Calculations on Nb3Se2Te4 in P3m1 (under an applied pressure of 1 GPa) with HSE06 hybrid DFT yield a calculated band-gap energy of 0.00 eV.
With HISS, we obtain for In2Al3P5 in R-3m a calculated band-gap energy of 0.00 eV.
With HSE06 hybrid DFT, we obtain for the Zr-Ta-In compound Zr2TaIn in P4/mmm a calculated band-gap energy of 0.00 eV.
With r2SCAN+D3(BJ), we obtain for ordered GaTe0.5Se0.5 in Pm a calculated band-gap energy of 0.89 eV. When GaTe0.5Se0.5 (alloy, monoclinic, C2/m) is measured, the band gap is 1.8 eV (nanostructure, photoluminescence).
With sX-LDA, we obtain for tetradymite-type Sb2SeTe2 in R-3m (+6.75% shear strain between [1-100] and [0001]) (remark: doubtful: the gap is so narrow that the bands may be crossed or inverted) a calculated band-gap energy of 0.05 eV. Experiment gives unstrained Sb2SeTe2 (R-3m) a band gap of 0.34 eV (296 K, optical transmission).
With HISS, we obtain for barium strontium manganese oxide (Ba2SrMn2O8) in R-3m a calculated band-gap energy of 4.30 eV.
With PBEsol+DMFT, we obtain for paramontroseite vanadium(IV) oxide a calculated band-gap energy of 0.00 eV. Measurements on VO2 (P21/c) find a band gap of 0.7 eV (300 K).
Calculations on ordered Ga0.25Al0.75P0.75As0.25 in Pm with r2SCAN meta-GGA yield a calculated band-gap energy of 1.70 eV.